rhombohedral Y₈PtGe₃Te₄ (R3̄m), Y-site Lu (next to 3 Ge and 3 Te), 1/16 substitution by r2SCAN -> unit-cell parameter a 8.442 angstrom, c-axis lattice parameter 21.34 angstrom, mean distance between the dopant and its 6 nearest neighbours 2.993 angstrom, volume change per atom -0.387 %
monoclinic AgAs₂ (silver arsenide) (P2₁/c) by r2SCAN -> unit-cell parameter a 6.410 angstrom, b-axis lattice constant 5.495 angstrom, c-axis lattice parameter 8.441 angstrom, mass density 6.237 g/cm³, average nearest-neighbor distance 2.486 angstrom, lattice angle β of the conventional cell 112.6 deg
Fe2TiO5 (C2/c), Zr substituting for Ti, 1 in 4 by r2SCAN -> unit-cell parameter a 10.14 angstrom, b-axis lattice constant 5.061 angstrom, c-axis lattice parameter 7.070 angstrom, mean distance between the dopant and its 6 nearest neighbours 2.087 angstrom, volume change per atom 2.237 %
monoclinic SrLaFeSnO₆ (Pc), Sn-site Sb, 1/4 substitution by r2SCAN (remark: not the ground state) -> unit-cell parameter a 5.645 angstrom, b-axis lattice constant 5.690 angstrom, c-axis lattice parameter 9.759 angstrom, mean distance between the dopant and its 6 nearest neighbours 1.992 angstrom, volume change per atom 0.240 %
orthorhombic Cu₂CdSiS₄ (Pmn2₁), Cd-site vanadium, 1/4 substitution by r2SCAN -> unit-cell parameter a 7.671 angstrom, b-axis lattice constant 6.386 angstrom, c-axis lattice parameter 6.180 angstrom, mean distance between the dopant and its 4 nearest neighbours 2.447 angstrom, volume change per atom -0.989 %
cubic intermetallic DyPd₂In (Fm3̄m) by PBEsol -> unit-cell parameter a 6.693 angstrom, mass density 10.86 g/cm³, average nearest-neighbor distance 2.898 angstrom, shortest nearest-neighbor distance 2.898 angstrom [experimental value: a = 6.72 Å (diffraction)]
monoclinic intermetallic RhAu₂Bi₄ (C2/m) by r2SCAN -> unit-cell parameter a 10.60 angstrom, b-axis lattice constant 8.809 angstrom, c-axis lattice parameter 9.118 angstrom
monoclinic copper germanium sulphide by r2SCAN -> unit-cell parameter a 6.420 angstrom, b-axis lattice constant 11.21 angstrom, c-axis lattice parameter 6.442 angstrom, mass density 4.485 g/cm³, average nearest-neighbor distance 2.246 angstrom, lattice angle β of the conventional cell 109.0 deg [experimental value: a = 6.439, b = 11.316, c = 6.416 Å (powder XRD, on the paper's own axes), density 4.36 g/cm³]